First-principles data

NaO (P63/mmc), (11-20) surface, 3.7 Å film by HSE → calculated smallest direct gap 2.413 eV
triclinic In₂Al₂AsSb₃ (P1, no. 1), (010)-oriented surface, 4.4 Å film by r²SCAN → calculated smallest direct gap 1.741 eV
tetragonal BaSr₂Sc₂O₆ (I4/mmm, no. 139) by HSEsol → calculated smallest direct gap 3.283 eV, hole mass (harmonic mean over directions) 1.263 m_e
monoclinic UPb₂TeO₈ (P2₁/c, no. 14), (001)-oriented surface, 11.9 Å film by GGA-PBEsol → calculated smallest direct gap 1.815 eV
monoclinic AgCd₂GaSe₄ (Cm, no. 8) by HSE → calculated smallest direct gap 0.646 eV; vs expt.: AgCd2GaSe4 (Pmn21): band gap 1.7 eV (293 K, optical absorption edge)
orthorhombic Na₃Ca₂TaO₆ (Fddd, no. 70), (001)-oriented surface, 4.9 Å film by optB88-vdW → calculated smallest direct gap 2.029 eV
tetragonal Rb₂TiCl₄Br₂ (I4/mmm, no. 139), (100)-oriented surface, 7.1 Å film by HISS → calculated smallest direct gap 3.865 eV
orthorhombic silver gallium sulfide, (010)-oriented surface, 7.9 Å film by GGA-PBEsol → calculated smallest direct gap 1.737 eV; vs expt.: AgGaS2 (Pna21): band gap 2.7 eV (nanostructure, 295 K, optical absorption)
trigonal InAl₃As₂Sb₂ (P3m1, no. 156) by HSE → calculated smallest direct gap 0.411 eV, hole mass (harmonic mean over directions) 0.208 m_e
rhombohedral Bi₂Se₂Te (R3m, no. 160), isolated sheet, 3 layers by r2SCAN+D3(BJ) → calculated smallest direct gap 0.265 eV; vs expt.: bulk Bi2Se2Te (alloy, R-3m): band gap 0.25 eV (ARPES at 10-80 K)
tetragonal InAl₂P₂Sb (I4̄m2, no. 119), (100)-oriented surface, 6.2 Å film by HSE → calculated smallest direct gap 1.008 eV
tetragonal CsIF (I4/mmm, no. 139) by HSE12 → calculated smallest direct gap 3.490 eV, hole mass (harmonic mean over directions) 1.569 m_e
orthorhombic CaThBr₆ (Pmma, no. 51) by HSE06+D3(BJ) → calculated smallest direct gap 3.249 eV
In5As2Sb3 (Cm), (010) surface, 9.0 Å film by EV93 → calculated smallest direct gap 1.025 eV; vs expt.: bulk InAs0.4Sb0.6 (alloy, F-43m): optical gap 0.1 eV (298 K, approximate composition of gap minimum; may be raised by Moss-Burstein shift, optical absorption)
orthorhombic scandium(III) telluride (Sc₂Te₃) (Immm, no. 71) by HISS → calculated smallest direct gap 1.696 eV
orthorhombic CaPb₂Te₃ (Immm, no. 71), (010)-oriented surface, 12.8 Å film by r²SCAN → calculated smallest direct gap 1.656 eV
tetragonal Na₄InBr₅ (I4/m, no. 87), (100)-oriented surface, 19.2 Å film by sX-LDA → calculated smallest direct gap 2.917 eV
orthorhombic KTlCu₂Cl₄ (I222, no. 23), (010)-oriented surface, 18.4 Å film by r²SCAN → calculated smallest direct gap 2.844 eV
orthorhombic gallium oxide (Ga₂O₃) (Pbcn, no. 60), (010)-oriented surface, 10.0 Å film by HSE → calculated smallest direct gap 2.708 eV; vs expt.: bulk Ga2O3 (β, C2/m): smallest direct gap 4.9 eV (ARPES)
MgCd2Zn2S5 (Cm), (010) surface, 5.9 Å film by HISS+SOC → calculated smallest direct gap 3.755 eV
Al2NP (Pmc21), (110) surface, 15.1 Å film by DFT-LDA → calculated smallest direct gap 1.325 eV
trigonal RbGeSbBr₆ (P312, no. 149) by HSE → calculated smallest direct gap 3.483 eV
orthorhombic cesium tetrafluoroborate (CsBF₄) (Pnma, no. 62), (010)-oriented surface, 8.7 Å film by HISS → calculated smallest direct gap 9.960 eV
InAlSe2 (C2/c) by HISS → calculated smallest direct gap 1.519 eV
monoclinic ScBi₃O₆ (P2₁/c, no. 14), (010)-oriented surface, 12.3 Å film by DFT-LDA (remark: doubtful: the cell may not be fully relaxed) → calculated smallest direct gap 2.371 eV
triclinic Te₂O₃F₂ (P1̄, no. 2), isolated sheet, 1 layer by HISS+SOC → calculated smallest direct gap 5.558 eV
Ge6SiC (Cm), (010) surface, 7.5 Å film by optB88-vdW (remark: doubtful: the gap is so narrow that the bands may be crossed or inverted) → calculated smallest direct gap 0.236 eV
rhombohedral lanthanum oxide (La₂O₃) (R3̄c, no. 167), (0001)-oriented surface, 5.1 Å film by HSE → calculated smallest direct gap 3.343 eV; vs expt.: La2O3 (C-form, Ia-3): optical gap 5.6 eV (film, onset of strong absorption, UV absorption edge)
tetragonal SrAl₂Te₄ (P4/nbm, no. 125), (100)-oriented surface, 12.3 Å film by r2SCAN+rVV10 → calculated smallest direct gap 2.249 eV
MgCdSeTe (R3m) by r²SCAN → calculated smallest direct gap 1.533 eV
orthorhombic YAlN₂ (Pna2₁, no. 33), (010)-oriented surface, 3.5 Å film by GGA-PBEsol → calculated smallest direct gap 1.675 eV
orthorhombic RbKAuAs (Ama2, no. 40) by r²SCAN → calculated smallest direct gap 1.262 eV